DFT results

Pr2Tc2O7 (Fd-3m)
functional: r2SCAN
ρ: 6.75 g/cm^3
E_compound − E_competing phases: -46 meV per atom

KTl2ScF6 (R-3)
functional: HSE06
computed minimum vertical gap between the valence and conduction bands: 5.90 eV

orthorhombic TiV2S4 (Pmna)
functional: r2SCAN
net spin moment: 0.00 μB per atom

triclinic (SCl2)(POCl3) (P1)
functional: r2SCAN+D4
average volume per atom: 25.8 A^3/atom

tetragonal Ag2BaGeS4 (I-42m)
functional: r2SCAN+rVV10
ρ: 4.95 g/cm^3
E_compound − E_competing phases: -31 meV per atom
E_coh per atom: 4.05 eV atom⁻¹
expt.: density 4.93 g/cm³ (tetragonal, calculated from X-ray cell)

H3Cl3O2 (Cm)
functional: rev-vdW-DF2
ρ: 1.71 g/cm^3

tetragonal Li4Si3O8 (P-4)
functional: r2SCAN
formation enthalpy: -2.74 eV atom⁻¹

ZnBeS2 (Pmc21)
functional: PBE
computed Eg: 3.22 eV

rhombohedral Co3Mn5O12 (R3)
functional: r2SCAN+U
ρ: 5.41 g/cm^3
E_compound − E_competing phases: 9 meV per atom

CuBe (Pm-3m)
functional: PET-MAD corrected by r2SCAN
volumetric latent heat ρL_f (with ρ of the cold crystal): 2.94 kJ/cm³

Rb2Mn3Te4 (C222)
functional: r2SCAN+rVV10
net spin moment: 0.56 μB per atom

orthorhombic GdPdSn (Pnma)
functional: r2SCAN
average volume per atom: 22.5 A^3/atom
expt.: volume 22.08 Å³/atom (diffraction)

Na2Co5I12 (P2/m)
functional: r2SCAN+U
ρ: 4.71 g/cm^3
E_compound − E_competing phases: 28 meV per atom

cubic Li4VCl6F (F-43m)
functional: r2SCAN+U
average volume per atom: 21.5 A^3/atom

orthorhombic sodium cyanate (Fdd2)
functional: PBE
formation enthalpy: -0.94 eV atom⁻¹

rhombohedral Al3MoO6 (R-3)
functional: r2SCAN+U
ρ: 4.88 g/cm^3
E_compound − E_competing phases: 19 meV per atom

RbCaCl3 (Cmcm)
functional: r2SCAN
ρ: 2.64 g/cm^3
E_compound − E_competing phases: 7 meV per atom
E_coh per atom: 3.92 eV atom⁻¹

trigonal BaHgPb (P-3m1)
functional: r2SCAN
net spin moment: 0.00 μB per atom

orthorhombic Na2NiMnO4 (Imma)
functional: r2SCAN
ρ: 4.72 g/cm^3
E_coh per atom: 4.46 eV atom⁻¹

tetragonal Co4Be2AlB (I4/mmm)
functional: r2SCAN
average volume per atom: 8.9 A^3/atom

cubic NaBaBi (F-43m)
functional: PBE
formation enthalpy: -0.72 eV atom⁻¹

rhombohedral NaScP2Se6 (R3)
functional: r2SCAN
formation enthalpy: -0.85 eV atom⁻¹

tetragonal LiAgIn2Po4 (I-4)
functional: HSE06
computed Eg: 0.59 eV

rhombohedral K3Cr4F12 (R-3)
functional: HSE06+D3
average volume per atom: 14.3 A^3/atom

orthorhombic Au2In3Sb (Cmmm)
functional: r2SCAN
net spin moment: 0.00 μB per atom

Ti4Co4Si7 (I4/mmm)
functional: r2SCAN
net spin moment: 0.00 μB per atom

tetragonal sodium fluoroborate (I-4)
functional: r2SCAN
average volume per atom: 21.7 A^3/atom
expt.: NaBF4 (Cmcm): volume 12.11 Å³/atom (diffraction)

orthorhombic CsWCl4 (Cmcm)
functional: r2SCAN+U
formation enthalpy: -1.42 eV atom⁻¹

cubic Hf3InB (Pm-3m)
functional: r2SCAN
formation enthalpy: -0.45 eV atom⁻¹

tetragonal lead(II) sulfate (I-42m), gap: HSE06
functional: the Bethe-Salpeter equation (on r2SCAN's bands, from HSE06's gap)
first bright exciton energy (based on the HSE06 gap): 5.02 eV

cubic Mn6Ni16As7 (Fm-3m)
functional: r2SCAN
remark: the magnetic order is undecided
max. atomic moment: 3.93 Bohr magnetons
net magnetization: 0.84 T
abs((N_↑ − N_↓)/(N_↑ + N_↓)) at EF: 40 %

cubic NaCu3TiSe4 (P-43m)
functional: r2SCAN
formation enthalpy: -0.80 eV atom⁻¹